First-principles data

CsRb2Ni2F9 (P63/mmc) by PBE+U -> magnetic moment 0.43 Bohr magnetons per atom
orthorhombic FeCoPdNi (Pmmm) by PW91 -> magnetic moment 1.42 Bohr magnetons per atom; vs measured: Fe0.25Co0.25Ni0.25Pd0.25 (alloy, Fm-3m): saturation moment per atom = 1.478 μB (magnetization isotherm at 50 K)
monoclinic FeCoB$_{2}$ (P2$_{1}$/m) by GGA-PBEsol -> magnetic moment 0.27 Bohr magnetons per atom
MoCo2Al (P4/mmm), on the lattice of TiCo2Al by LDA -> magnetic moment 0.47 Bohr magnetons per atom